DFT results

Within r2SCAN+SOC, the neutral Vac_Nb defect (site 1 of 4) in TaNb7P8 [Cmm2] (calculated in a cell of 32 atoms) is found to have a density of states within about 0.4 eV of the Fermi level of 0.385 states/eV per atom.
Within hybrid DFT (HSE06), the (100) surface of SrCaGe [P4/nmm] (12.2 Å film) is found to have a calculated smallest direct gap of 0.516 eV.
In3Ga2P2As3 [Cm] was studied in DFT-PBEsol, where its transverse speed of sound in a polycrystal equals 2.576 km/s and its elastic Debye temperature equals 293.1 K.
Within r2SCAN+rVV10, the (010) face of SnGe5 [P2_1/m] (H-terminated 8.2 Å slab) is found to have an electron affinity of 3.45 eV.
La3Au3Sb4 [I-43d] was studied in HSEsol, where its calculated widest gap near the Fermi level equals 1.020 eV and its calculated gap between filled and empty levels equals 1.020 eV. In the lab, it shows a band gap of 0.15 eV (polycrystal, optical reflectivity).
Sr3Mg3CdLa [I4mm] was studied in PET-MAD-S 1.6 (machine-learned potential), where its bulk modulus equals 24 GPa.
Within PBEsol+DMFT, a slab model of the (100) surface of Zr2Co2Sn (around 11 Å in thickness, indices relative to the ordered structure's axes, outermost Co exchanged for Fe) is found to have a largest lasting moment of a d shell in the paramagnet of 1.163 μB, a largest instantaneous moment of a d shell of 2.044 μB and a mass enhancement of the quasiparticles of 1.752.
HfTiTa2Si2 [Fmm2] was studied in AM05 (remark: doubtful: it includes the strain energy of another functional's geometry), where its energy of mixing from TiTaSi and HfTaSi in the I4/mmm structure equals 11.03 meV/atom.
Within r2SCAN+SOC, the As_Cu defect in copper (on 1 of 27 sublattice sites) (remark: doubtful) is found to have a density of states within about 0.4 eV of the Fermi level of 0.308 states/eV per atom.
The Zr_Hf defect in ScHfCoZn [P4mm] (x_Zr = 12.5%) was studied in DFT-PBEsol, where its lattice constant a equals 3.173 Å, its lattice constant c equals 6.504 Å, its mean distance from the doped site to its 13 nearest neighbours equals 2.905 Å and its change in volume per atom equals 0.143 %.
VRuRhZn [F-43m] was studied in r2SCAN+SOC, where its energy of formation equals -0.45 eV per atom.
Within HSEsol, MnTa2S6 [C2/m] is found to have a largest spin moment on one atom of 2.164 μB.
Within DFT (LDA), the neutral Vac_Pd defect in Ti4Pd4Zn [I4/mmm] (relative to the pure elements, supercell of 27 atoms) (remark: doubtful: it includes the strain energy of another functional's geometry) is found to have a defect formation energy of 2.69 eV.
Within r2SCAN+SOC, the (11-20) face of SnSi3C [R3m] (7.4 Å slab) is found to have a density of states within about 0.2 eV of the Fermi level of 0.202 states/eV per atom.
Within hybrid DFT (HSE06), Ba2Sc2Cu2TeSe5 [Amm2] (remark: doubtful: it includes the strain energy of another functional's geometry) is found to have an energy of mixing from BaScCuTe3 and BaScCuSe3 in the Cmcm structure of 20.57 meV/atom.
Nb2Sn3S10 [C2/m] was studied in vdW-DF-cx (remark: doubtful: it includes the strain energy of another functional's geometry), where its energy of formation equals -0.74 eV per atom.
The neutral Vac_In defect in ScIr2In [P4/mmm] (relative to the pure elements, supercell of 32 atoms) was studied in hybrid DFT (HSE06) (remark: doubtful: it includes the strain energy of another functional's geometry), where its defect formation energy equals 3.91 eV.
The (001) surface of SrBiAs [Cmcm] (10.8 Å film) was studied in optB88-vdW, where its work function equals 3.83 eV.
Within DFT-PBEsol, the (10-11) face of Pt3Cu2 [R-3m] (9.4 Å slab) is found to have a surface energy of 2.19 J/m².
The (11-20) face of MgCd2STe2 [P3m1] (4.4 Å slab) was studied in DFT (r2SCAN), where its electron affinity equals 3.30 eV.
Within DFT-PBEsol, the neutral Vac_Ru defect in HfRu2FeC [P4/mmm] (calculated in a cell of 30 atoms) (remark: doubtful) is found to have a density of states within about 0.4 eV of the Fermi level of 0.572 states/eV per atom, a spin polarisation near the Fermi level of -1.32 %, a net spin moment of the cell of 0.109 μB and a largest spin moment on one atom of 0.555 μB.
TaPt2 [I4/mmm] was studied in DFT (r2SCAN), where its lattice constant a equals 3.390 Å, its lattice constant c equals 8.436 Å, its density equals 19.57 g/cm³, its mean distance to the nearest neighbour equals 2.739 Å and its mean distance from Ta to its 10 nearest neighbours equals 2.777 Å.
The neutral Vac_In defect in Cu2InAlO4 [Pmma] (calculated in a cell of 32 atoms) was studied in mBEEF, where its net spin moment of the cell equals 3 μB and its largest spin moment on one atom equals 0.289 μB.
Within DFT-PBEsol, Rh substituting for Ni (next to 7 Al, 1 Cu and 6 Ni) in Ni6CuAl5 [C2/m] (1 in 12) is found to have a density of states within about 0.4 eV of the Fermi level of 0.518 states/eV per atom.